Computed values

compound	space group	system	functional	remark	result	measured
GdScSb₄	Amm2	-	PBE	-	density ρ 7.265 g/cm³; mean nearest-neighbor separation 3.131 angstrom; cell parameter a 4.378 angstrom; unit-cell parameter b 4.377 angstrom; cell parameter along the c axis 16.44 angstrom; ⟨d⟩ from the Gd site to its 10 NNs 3.309 angstrom	-
InGaAl2S6	P-3m1	-	PBEsol	-	density ρ 3.647 g/cm³; mean nearest-neighbor separation 2.396 angstrom; cell parameter a 3.879 angstrom; cell parameter along the c axis 15.05 angstrom; first-shell ⟨d⟩ at the S site 2.412 angstrom	-
LaFeSc₂O₆	I4̄2m	-	PBEsol	not the ground state	density ρ 5.273 g/cm³; mean nearest-neighbor separation 2.086 angstrom; cell parameter a 5.510 angstrom; cell parameter along the c axis 7.898 angstrom; ⟨d⟩ from the Fe site to its 4 NNs 2.068 angstrom	-
TiS₂ (titanium disulfide)	P3̄m1	-	PBE+D3(BJ)	-	density ρ 3.456 g/cm³; mean nearest-neighbor separation 2.408 angstrom; cell parameter a 3.356 angstrom; cell parameter along the c axis 5.516 angstrom; ⟨d⟩ from the Ti site to its 6 NNs 2.408 angstrom	density 3.22 g/cm³ (approximate), a = 3.407, c = 5.695 Å (CdI2 type, single crystal, X-ray diffraction)
ScHfFe₄	F4̄3m	-	PBEsol	-	density ρ 9.103 g/cm³; mean nearest-neighbor separation 2.573 angstrom; cell parameter a 6.883 angstrom; ⟨d⟩ from the Fe site to its 6 NNs 2.433 angstrom	-
Lu₃Pt₂CoBi₃	Imm2	-	PBEsol	-	density ρ 13.00 g/cm³; mean nearest-neighbor separation 2.750 angstrom; cell parameter a 4.578 angstrom; unit-cell parameter b 13.74 angstrom; cell parameter along the c axis 6.504 angstrom; ⟨d⟩ from the Co site to its 8 NNs 2.750 angstrom	-
CCr₂	P3̄m1	-	PBEsol	-	density ρ 6.745 g/cm³; mean nearest-neighbor separation 1.936 angstrom; cell parameter a 2.798 angstrom; cell parameter along the c axis 4.211 angstrom; ⟨d⟩ from the Cr site to its 3 NNs 1.936 angstrom	-
GaSbSeTe₂	R3m	-	PBE+D3(BJ)	-	density ρ 6.466 g/cm³; mean nearest-neighbor separation 2.845 angstrom; cell parameter a 4.051 angstrom; cell parameter along the c axis 28.50 angstrom; ⟨d⟩ from the Ga site to its 6 NNs 2.791 angstrom	-
CdSnO₂	P4/nmm	-	rev-vdW-DF2	doubtful	density ρ 6.640 g/cm³; cell parameter along the c axis 8.011 angstrom	-
BaSrMgTeO6	F-43m	-	PBE	-	density ρ 5.843 g/cm³; mean nearest-neighbor separation 2.154 angstrom; cell parameter a 8.131 angstrom; ⟨d⟩ from the Te site to its 6 NNs 1.954 angstrom	-
sudburyite (palladium antimonide)	P6₃/mmc	-	PBEsol	-	density ρ 9.407 g/cm³; mean nearest-neighbor separation 2.740 angstrom; cell parameter a 4.086 angstrom; cell parameter along the c axis 5.571 angstrom; ⟨d⟩ from the Pd site to its 8 NNs 2.751 angstrom	density 9.37 g/cm³ (sudburyite, directly measured), a = 4.078, c = 5.591 Å (NiAs type)
AgMnAs	P4/nmm	-	PBE	-	density ρ 7.568 g/cm³; mean nearest-neighbor separation 2.547 angstrom; cell parameter a 3.848 angstrom; cell parameter along the c axis 7.044 angstrom; ⟨d⟩ from the Ag site to its 12 NNs 2.904 angstrom	-
SrTaP₂I	Ima2	-	PBEsol	-	density ρ 5.805 g/cm³; mean nearest-neighbor separation 2.627 angstrom; cell parameter a 9.445 angstrom; unit-cell parameter b 7.348 angstrom; cell parameter along the c axis 7.542 angstrom; ⟨d⟩ from the I site to its 4 NNs 3.221 angstrom	-
SiGeO₄	F4̄3m	-	PBE	-	density ρ 2.325 g/cm³; mean nearest-neighbor separation 1.645 angstrom	-
Pb₂ZrRuO₆	P4/mmm	-	LDA	-	density ρ 9.082 g/cm³; mean nearest-neighbor separation 2.142 angstrom; cell parameter a 3.998 angstrom; cell parameter along the c axis 8.036 angstrom; ⟨d⟩ from the Ru site to its 6 NNs 1.982 angstrom	-
MgIn₂TiO₆	P4/mmm	-	r2SCAN	-	density ρ 5.809 g/cm³; mean nearest-neighbor separation 2.021 angstrom; cell parameter a 3.781 angstrom; cell parameter along the c axis 7.954 angstrom; ⟨d⟩ from the In site to its 12 NNs 2.741 angstrom	-
Sn₈S₃Se₅	C2/m	-	r2SCAN	-	density ρ 5.714 g/cm³; mean nearest-neighbor separation 2.943 angstrom; cell parameter a 14.53 angstrom; unit-cell parameter b 8.396 angstrom; cell parameter along the c axis 7.277 angstrom; conventional-cell β 109.4 deg	-
IrNi	Cmmm	-	r2SCAN	-	density ρ 16.12 g/cm³; mean nearest-neighbor separation 2.533 angstrom; cell parameter a 2.674 angstrom; unit-cell parameter b 4.493 angstrom; cell parameter along the c axis 4.303 angstrom; ⟨d⟩ from the Ni site to its 10 NNs 2.594 angstrom	-
TiN (titanium nitride)	-	-3% biaxial strain in the (001) plane	LDA	-	density ρ 5.921 g/cm³; mean nearest-neighbor separation 2.026 angstrom; shortest N–neighbor distance in the first coordination shell 2.026 angstrom; maximum first-shell bond length around nitrogen 2.114 angstrom; ε⊥ (normal to the (001) plane) 1.221 %	unstrained TiN (cubic, Fm-3m): density 5.44 g/cm³ (theoretical (X-ray) density)
CaBaTi2O6	P4/mmm	-	PBE	-	density ρ 4.935 g/cm³; mean nearest-neighbor separation 2.122 angstrom; cell parameter a 3.963 angstrom; cell parameter along the c axis 7.909 angstrom; ⟨d⟩ from the Ba site to its 12 NNs 2.854 angstrom	-
ZnSiN₂ (zinc silicon nitride)	R3̄m	-	PBE	-	density ρ 5.727 g/cm³; mean nearest-neighbor separation 2.003 angstrom; cell parameter a 2.844 angstrom; cell parameter along the c axis 15.09 angstrom; ⟨d⟩ from the Si site to its 6 NNs 1.928 angstrom	-
Ta4NbMoC2N4	P3m1	-	PBE	-	density ρ 12.52 g/cm³; mean nearest-neighbor separation 2.217 angstrom; cell parameter a 2.966 angstrom; cell parameter along the c axis 17.29 angstrom; ⟨d⟩ from the Mo site to its 6 NNs 2.199 angstrom	-
PtAgIr₃	R3m	-	PBE	-	density ρ 19.17 g/cm³; mean nearest-neighbor separation 2.724 angstrom; cell parameter a 2.770 angstrom; cell parameter along the c axis 34.40 angstrom; ⟨d⟩ from the Ir site to its 12 NNs 2.773 angstrom	-
Na₂CdSn	P6₃/mmc	-	PBE	-	density ρ 4.082 g/cm³; mean nearest-neighbor separation 3.142 angstrom; cell parameter a 5.069 angstrom; cell parameter along the c axis 10.13 angstrom; ⟨d⟩ from the Cd site to its 3 NNs 2.926 angstrom	a = 4.99, c = 10.111 Å (diffraction)
InGa₅N₅Sb	P3m1	-	LDA	-	density ρ 6.413 g/cm³; mean nearest-neighbor separation 2.009 angstrom; cell parameter a 3.200 angstrom; cell parameter along the c axis 19.14 angstrom; ⟨d⟩ from the N site to its 4 NNs 1.974 angstrom	-
YAlO₃ (yttrium orthoaluminate)	R3m	-	r2SCAN	-	density ρ 5.428 g/cm³; mean nearest-neighbor separation 1.961 angstrom; cell parameter a 5.206 angstrom; cell parameter along the c axis 6.409 angstrom; ⟨d⟩ from the Y site to its 3 NNs 2.472 angstrom	YAlO3 (orthorhombic perovskite, Pnma): density 5.35 g/cm³
Cd₃HgZnSe₅	Cm	Cm order with 67% unlike pairs	r2SCAN	-	density ρ 5.999 g/cm³; mean nearest-neighbor separation 2.567 angstrom; cell parameter a 7.401 angstrom; unit-cell parameter b 21.38 angstrom; cell parameter along the c axis 7.407 angstrom; conventional-cell β 109.4 deg	-
ZrPtP2I2	Pm	-	PBE+D3(BJ)	-	density ρ 7.148 g/cm³; mean nearest-neighbor separation 2.615 angstrom; cell parameter a 4.245 angstrom; unit-cell parameter b 4.049 angstrom; cell parameter along the c axis 8.144 angstrom; conventional-cell β 92.40 deg	-
Mn3Pt3Ni2	P4mm	-	PBEsol	not the ground state	density ρ 13.66 g/cm³; mean nearest-neighbor separation 2.564 angstrom; cell parameter a 3.797 angstrom; cell parameter along the c axis 7.313 angstrom; ⟨d⟩ from the Pt site to its 12 NNs 2.677 angstrom	-
ZrSiO4	P-3m1	-	r2SCAN	-	density ρ 2.260 g/cm³; mean nearest-neighbor separation 1.744 angstrom; cell parameter a 5.501 angstrom; cell parameter along the c axis 10.28 angstrom; ⟨d⟩ from the Zr site to its 4 NNs 1.926 angstrom	ZrSiO4 (phase not stated): density 4.6 g/cm³ (293 K)
Ta2W2Se5Te3	P3m1	-	rev-vdW-DF2	-	density ρ 8.988 g/cm³; mean nearest-neighbor separation 2.627 angstrom; cell parameter a 3.468 angstrom; cell parameter along the c axis 26.73 angstrom; ⟨d⟩ from the Ta site to its 6 NNs 2.647 angstrom	-
LiAgP2Se6	C2	-	PBEsol	-	density ρ 4.809 g/cm³; mean nearest-neighbor separation 2.317 angstrom; cell parameter a 11.22 angstrom; unit-cell parameter b 7.127 angstrom; cell parameter along the c axis 6.637 angstrom; conventional-cell β 122.2 deg	-